Simulation summary

We ran rev-vdW-DF2 on In3TeSeS (P3m1) (remark: doubtful) and found that its density of states within about 0.2 eV of the Fermi energy is 0.423 states/eV per atom. When monoclinic Rh2SbAsSe2 (P21, #4) is calculated with optB86b-vdW, the electron band mass is 0.40 mₑ. We ran DFT (PBEsol) on tetragonal BeCdGeTe4 (I-4, #82) and found that its single-crystal elastic constant C33 is 55.13 GPa, its single-crystal elastic constant C44 is 27.47 GPa, its ν_VRH is 0.268, its polycrystalline longitudinal sound velocity is 3.263 km s⁻¹, its S-wave velocity of the polycrystalline material is 1.837 km s⁻¹ and its Debye temperature from elastic wave velocities is 197.2 K. We ran r2SCAN meta-GGA on Sr5MgS6 (C2/m) (+1.2% uniaxial strain along [010]) and found that its mean atomic volume is 26.1 A^3/atom. When tetragonal ordered Mg0.5Cd0.5Te (P-4m2, #115) (+2.4% biaxial strain in the (001) plane, other dimensions held) is calculated with LAK, the calculated smallest direct gap is 1.799 eV. When cubic InCdF3 (Pm-3m, #221) (on the lattice of InZnF3) is calculated with HSE06 hybrid DFT, the calculated E_gap is 3.79 eV. When ScAgCr2O8 (I-4m2) (at 7.5 GPa) is calculated with M06, the calculated E_gap is 2.47 eV. When hexagonal ZrNbTiN3 (P6322, #182) is calculated with r2SCAN meta-GGA, the calculated density is 6.828 g/cm^3, the avg. NN distance r_NN is 2.213 Å, the lattice constant a is 5.264 Å, the lattice parameter c is 5.555 Å and the ⟨d_NN⟩ (Ti site, 6-fold coordination) is 2.187 Å. We ran MACE-MPA-0 (machine-learned potential) on tetragonal Co4Si (I4/m, #87) (-1% uniaxial strain along [001]) and found that its strain-induced change in total energy is 0.534 meV atom⁻¹ and its uniaxial stress (tension positive) is -1.599 GPa. When hexagonal Y3ZnIn2Al3 (P-62m, #189) is calculated with SevenNet-l3i5 (machine-learned potential), the single-crystal elastic constant C44 is 30.98 GPa, the ν_VRH is 0.346, the polycrystalline longitudinal sound velocity is 4.298 km s⁻¹, the S-wave velocity of the polycrystalline material is 2.083 km s⁻¹ and the Debye temperature from elastic wave velocities is 247.4 K. When AlGa3S2Te4 (P1) is calculated with DD-RSH-CAM, the calculated E_gap is 2.76 eV. When Cd5SnS5Te (P3m1) is calculated with HSE06 hybrid DFT, the modulus of rigidity (Hill average) is 8.73 GPa, the polycrystalline Young's modulus (Hill) is 25.13 GPa, the single-crystal elastic constant C11 is 91.20 GPa, the single-crystal elastic constant C12 is 62.65 GPa, the single-crystal elastic constant C13 is 45.25 GPa and the single-crystal elastic constant C33 is 129.2 GPa. We ran rev-vdW-DF2 on BaSr2Mg2As4 (C2/m) and found that its mean atomic volume is 28.1 A^3/atom. When tetragonal LaCu2BiO2Se2 (P4mm, #99) is calculated with AM05, the calculated smallest direct gap is 0.296 eV. We ran r2SCAN meta-GGA on Ag2ScPd2 (C2/m) and found that its density of states within about 0.2 eV of the Fermi energy is 0.452 states/eV per atom. When tetragonal LaAgAu2 (I4/mmm, #139) is calculated with vdW-DF-C09, the density of states within about 0.2 eV of the Fermi energy is 0.417 states/eV per atom and the avg. Fermi velocity v_F is 6.713 10⁵ m/s. We ran DFT (PBEsol) on triclinic copper(II) metavanadate (P-1, #2) (+1% uniaxial strain along [001], other dimensions held) and found that its magnetic moment per atom is 0.11 μB per atom. We ran r2SCAN meta-GGA on In2Al2As3Sb (Cm) and found that its lattice constant a is 14.01 Å, its b lattice parameter is 4.255 Å, its lattice parameter c is 7.364 Å, its calculated density is 4.838 g/cm^3, its avg. NN distance r_NN is 2.529 Å and its conventional unit-cell parameter β is 99.78 deg. When TaTiSi (P-62m) is calculated with r2SCAN meta-GGA, the calculated density is 9.092 g/cm^3, the avg. NN distance r_NN is 2.568 Å, the lattice constant a is 6.767 Å, the lattice parameter c is 3.549 Å and the ⟨d_NN⟩ (Ta site, 11-fold coordination) is 2.858 Å. When cubic trisodium antimonide (-0.5% uniaxial strain along [001]) is calculated with revM06, the mean atomic volume is 25.4 A^3/atom. Experimentally, unstrained Na3Sb (P63/mmc) has a volume of 29.48 Å³/atom (diffraction). We ran HSE06 hybrid DFT on tetragonal Rb2MnSnS4 (I-42m, #121) and found that its maximum spin magnetic moment on a single atom is 4.524 μB. We ran DFT (PBEsol) on tetragonal KNaMg2As2 (P4mm, #99) and found that its lowest zone-centre optic mode frequency (negative when imaginary) is 86.52 cm^-1. When trigonal TlSbTeO6 (P312, #149) is calculated with HSEsol, the calculated smallest direct gap is 3.139 eV. When KNa2As (Fm-3m) is calculated with HSE06 hybrid DFT, the K_0 is 24 GPa. We ran DFT (PBEsol) on MgCdSe2 (P-4m2) (-1.5% biaxial strain in the (100) plane) and found that its lowest zone-centre optic mode frequency (negative when imaginary) is 37.83 cm^-1. We ran PET-OMat-S (machine-learned potential) on cubic spinel trigermanium tetranitride (+1.5% uniaxial strain along [111]) and found that its mean atomic volume is 10.4 A^3/atom. When tetragonal Ta2Co (I4/mcm, #140) (-2% biaxial strain in the (110) plane) is calculated with DFT (PBEsol), the strain-induced change in total energy is 12.88 meV atom⁻¹ and the average in-plane normal stress (+ tensile, − compressive) is -6.988 GPa. We ran r2SCAN meta-GGA on BaIn2Ga2 (I4/mmm) (at 2 GPa) and found that its lattice constant a is 4.724 Å, its lattice parameter c is 11.17 Å, its calculated density is 6.749 g/cm^3, its avg. NN distance r_NN is 2.844 Å, its minimum first-shell coordination distance d_min of Ba is 3.568 Å and its longest Ba bond length in the first coordination shell is 3.657 Å. When orthorhombic HfMoGe (Pnma, #62) (+0.5% uniaxial strain along [010]) is calculated with r2SCAN meta-GGA (remark: without LO-TO splitting), the highest phonon wavenumber at q = 0 (without LO–TO splitting) is 308 cm^-1. When cubic Ba2ZrSnO6 (Fm-3m, #225) is calculated with DFT (PBEsol) (remark: doubtful: the cell and its end members may not have kept one structure), the ΔE_mix vs. I4/mcm BaZrO3 and I4/mcm BaSnO3 is -28.49 meV atom⁻¹. We ran HSE06 hybrid DFT on Li2SiSe3 (Cc) and found that its lowest zone-centre optic mode frequency (negative when imaginary) is 60.76 cm^-1. We ran DFT (PBEsol) on rhombohedral Ga3AlP3Sb (R3m, #160) and found that its S-wave velocity of the polycrystalline material is 3.216 km s⁻¹ and its Debye temperature from elastic wave velocities is 378.7 K.